First-principles data

When ZnSiN2 (I-42d) (+2% biaxial strain in the (110) plane) is calculated with mBEEF, the volume is 10.6 Å³/atom. When hexagonal La2AgCuSi2 (P-6m2) is calculated with PBEsol, the volume is 21.8 Å³/atom. When rhombohedral GaAl4AsSb4 (R3m) ((0001) plane strained biaxially by -3%) is calculated with r2SCAN, the volume is 26.9 Å³/atom. We ran MACE-MPA-0 (machine-learned potential) on tetragonal HfZr2SiO8 (I-42m) and found that its volume is 11.0 Å³/atom. We ran PBEsol on rhombohedral BeHgZn2S4 (R3m) and found that its volume is 19.3 Å³/atom. When monoclinic Ge2C3 (C2/m) is calculated with rev-vdW-DF2, the volume is 11.2 Å³/atom. When orthorhombic P3Cl (Cmc21) is calculated with SevenNet-l3i5+D3(BJ) (machine-learned potential) (remark: doubtful: it relaxed to a cell whose proportions differ from the given one's by over 8%), the volume is 19.2 Å³/atom. When fcc zinc is calculated with HISS, the volume is 14.9 Å³/atom. Experimentally, Zn (P63/mmc) has a volume of 15.21 Å³/atom (diffraction). When monoclinic Mg2Zn3SSe4 (Cm) is calculated with CAM-B3LYP, the volume is 23.7 Å³/atom. When tetragonal Y2IrAuC (P4/mmm) is calculated with PET-OMat-S (machine-learned potential), the volume is 19.4 Å³/atom. When KCoO2 (P4/nmm) is calculated with HISS (remark: not the ground state), the volume is 14.3 Å³/atom. Experimentally, KCoO2 (P4/nmm) has a volume of 14.36 Å³/atom (diffraction). We ran BEEF-vdW on hexagonal WCu2 (P6/mmm) and found that its volume is 13.4 Å³/atom. When orthorhombic GaAl3P3Sb (Amm2) is calculated with MACE-MPA-0 (machine-learned potential), the volume is 22.6 Å³/atom. We ran PET-MAD-S 1.6 (machine-learned potential) on ScZnAsO (P4/nmm) and found that its volume is 15.6 Å³/atom. We ran PBEsol on epsilon1-copper germanide and found that its volume is 12.2 Å³/atom. We ran PBEsol on Hf2Ti2O (P4/mmm) (+1% uniaxial strain along [110]) and found that its volume is 15.7 Å³/atom.